{"compound": "AsCeRh", "space_group": "#62", "method": "rVV10", "ΔE_f [eV atom⁻¹]": -1.1}
{"compound": "n = 2 Ruddlesden–Popper O7Sr3Ti2", "method": "DFT (r2SCAN)", "cohesive energy per atom [eV atom⁻¹]": 6.28}
{"compound": "In2O16Rb2Te6", "space_group": "#2", "system": "using the r²SCAN-relaxed structure", "method": "G0W0 from r²SCAN", "computed E_gap [eV]": 5.2}
{"compound": "CdCsInTe3", "space_group": "#15", "system": "geometry from r2SCAN plus rVV10 nonlocal correlation", "method": "HLE17", "computed E_gap [eV]": 1.8, "lab value": "band gap 1.78 eV (direct)"}
{"compound": "demicheleite-(I) (BiSI)", "space_group": "Pnma", "method": "r²SCAN+D4", "volume [Å³ per atom]": 31, "lab value": "volume 29.62 Å³/atom (diffraction)"}
{"compound": "antifluorite Rb2S", "space_group": "#225", "method": "vdW-DF3-opt2", "volume [Å³ per atom]": 38, "lab value": "volume 37.31 Å³/atom (diffraction)"}
{"compound": "monoclinic GaSe2Tl", "space_group": "#15", "method": "AM05", "remark": "it relaxed far from the starting structure", "lattice parameter a [Å]": 10.852, "cell length b [Å]": 10.830, "lattice parameter c [Å]": 15.776, "interaxial angle β [degrees]": 99.43, "lab value": "a = 10.772, b = 10.771, c = 15.636 Å (monoclinic layered, literature crystal structure, on the paper's own axes)"}
{"compound": "gamma-InSe", "space_group": "R3m", "method": "DFT-PBEsol", "ΔE_f [eV atom⁻¹]": -0.5, "lab value": "formation enthalpy -118 kJ/mol (at 298 K)"}
{"compound": "B1 CNb", "method": "OFR2", "C33 [GPa]": 677, "C44 [GPa]": 174, "C66 [GPa]": 174, "lab value": "C44 150 GPa (rock salt, single crystal)"}
{"compound": "O20P5Rb3Ti3", "space_group": "#29", "method": "r²SCAN0", "computed minimum vertical gap between the valence and conduction bands [eV]": 5.58, "lab value": "band gap 3.54 eV (orthorhombic, UV-Vis diffuse reflectance)"}
{"compound": "β-MnS", "method": "PBE0", "volume [Å³ per atom]": 22, "lab value": "volume 21.95 Å³/atom (diffraction)"}
{"compound": "Cs2CuCl4", "space_group": "Pnma", "method": "r²SCAN+D4", "magnetization M [μB per atom]": 0.1, "lab value": "Cs2CuCl4 (I4/mmm): saturation moment per atom 0.1457 μB (along c, 2 K, magnetometry)"}
{"compound": "LiSrAlF6", "space_group": "P-31c", "method": "r²SCAN+D3", "computed E_gap [eV]": 8.4, "lab value": "optical gap 10.4 eV (optical absorption edge)"}
{"compound": "theta-CFe3", "method": "vdW-DF2", "volume [Å³ per atom]": 10, "lab value": "volume 9.70 Å³/atom (320 K, diffraction)"}
{"compound": "bytízite (Cu3SbSe3)", "method": "r²SCAN0", "computed E_gap [eV]": 2.4, "lab value": "optical gap 0.95 eV (roughly, from a Tauc plot for an indirect gap, at room temperature, by optical absorption, on a powder)"}
{"compound": "orthorhombic bixbyite Mn2O3", "method": "r²SCAN+rVV10", "lattice parameter a [Å]": 9.355, "cell length b [Å]": 9.423, "lattice parameter c [Å]": 9.354, "lab value": "a = 9.412, b = 9.418, c = 9.423 Å (diffraction, on the paper's own axes)"}